Al$_3$VO$_7$ [R3m] | AFQMC on the volume (with the RPA's size correction) | volume from auxiliary-field quantum Monte Carlo: 11.03 Å^3/atom | ΔV/V (AFQMC − DFT): 0.9 % | B$_0$ (AFQMC): 161 GPa
YAlO$_3$ [Pnma] | AFQMC on the volume (with the RPA's size correction and r2SCAN's curve) | volume from auxiliary-field quantum Monte Carlo: 10.20 Å^3/atom | B$_0$ (AFQMC): 208 GPa; vs experiment: bulk modulus = 192 GPa (isothermal equation of state from diffraction to 8.8 GPa); YAlO3 (P63/mmc): volume = 12.34 Å³/atom (diffraction)
Y$_4$InN$_5$ [C2/m] | AFQMC on the volume (with the RPA's size correction) | volume from auxiliary-field quantum Monte Carlo: 14.19 Å^3/atom | ΔV/V (AFQMC − DFT): -0.6 % | B$_0$ (AFQMC): 171 GPa
ThAg$_2$P$_2$ [P$\bar{3}$m1] | AFQMC on the volume (with the RPA's size correction) | volume from auxiliary-field quantum Monte Carlo: 20.95 Å^3/atom | ΔV/V (AFQMC − DFT): -0.6 % | B$_0$ (AFQMC): 89 GPa
In$_2$Si$_2$O$_7$ [C2/m] | AFQMC on the volume (with the RPA's size correction) | volume from auxiliary-field quantum Monte Carlo: 11.93 Å^3/atom | ΔV/V (AFQMC − DFT): -0.5 % | B$_0$ (AFQMC): 175 GPa; vs experiment: volume = 11.89 Å³/atom (300 K, diffraction)
NaCl-type CsH | AFQMC on the volume (with the RPA's size correction and r2SCAN+rVV10's curve) | volume from auxiliary-field quantum Monte Carlo: 31.30 Å^3/atom | B$_0$ (AFQMC): 11 GPa; vs experiment: volume = 32.40 Å³/atom (diffraction), bulk modulus = 8 GPa (powder, high-pressure X-ray diffraction)
PbBiOF$_3$ [P4/nmm] | AFQMC on the volume (with the RPA's size correction) | volume from auxiliary-field quantum Monte Carlo: 15.91 Å^3/atom | ΔV/V (AFQMC − DFT): -1.5 % | B$_0$ (AFQMC): 104 GPa
wurtzite-derived BeSiN$_2$ | AFQMC on the volume (with the RPA's size correction) | volume from auxiliary-field quantum Monte Carlo: 8.37 Å^3/atom | ΔV/V (AFQMC − DFT): 0.5 % | B$_0$ (AFQMC): 231 GPa; vs experiment: volume = 8.36 Å³/atom (diffraction)
CuBS2 [Pmc21] | AFQMC on the volume (with the RPA's size correction) | volume from auxiliary-field quantum Monte Carlo: 14.13 Å^3/atom | ΔV/V (AFQMC − DFT): 0.0 % | B$_0$ (AFQMC): 121 GPa
CaPbBi$_2$O$_8$ [P2] | AFQMC on the volume (with the RPA's size correction) | volume from auxiliary-field quantum Monte Carlo: 13.36 Å^3/atom | ΔV/V (AFQMC − DFT): -2.9 % | B$_0$ (AFQMC): 104 GPa
diamond-cubic Ge [Fd-3m] | AFQMC on the volume (with the RPA's size correction) | volume from auxiliary-field quantum Monte Carlo: 22.46 Å^3/atom | ΔV/V (AFQMC − DFT): -1.6 % | B$_0$ (AFQMC): 85 GPa; vs experiment: volume = 22.63 Å³/atom (298 K, diffraction), bulk modulus = 75 GPa (diamond, single crystal, adiabatic)
LiAg$_2$Cl$_3$ [P$\bar{3}$m1] | AFQMC on the volume (with the RPA's size correction) | volume from auxiliary-field quantum Monte Carlo: 19.64 Å^3/atom | ΔV/V (AFQMC − DFT): -1.5 % | B$_0$ (AFQMC): 44 GPa
ThScAu2InSn [P-4m2] | AFQMC on the volume (with the RPA's size correction and r2SCAN's curve) | volume from auxiliary-field quantum Monte Carlo: 24.53 Å^3/atom | B$_0$ (AFQMC): 109 GPa
BeWN$_2$ [R3m] | AFQMC on the volume (with the RPA's size correction and r2SCAN's curve) | volume from auxiliary-field quantum Monte Carlo: 8.83 Å^3/atom | B$_0$ (AFQMC): 307 GPa
Fr$_2$KSb [F$\bar{4}$3m] | AFQMC on the volume (with the RPA's size correction) | volume from auxiliary-field quantum Monte Carlo: 45.40 Å^3/atom | ΔV/V (AFQMC − DFT): -0.9 % | B$_0$ (AFQMC): 13 GPa
Tl2BaGeTe4 [I-42m] | AFQMC on the volume (with the RPA's size correction) | volume from auxiliary-field quantum Monte Carlo: 34.64 Å^3/atom | ΔV/V (AFQMC − DFT): -2.8 % | B$_0$ (AFQMC): 21 GPa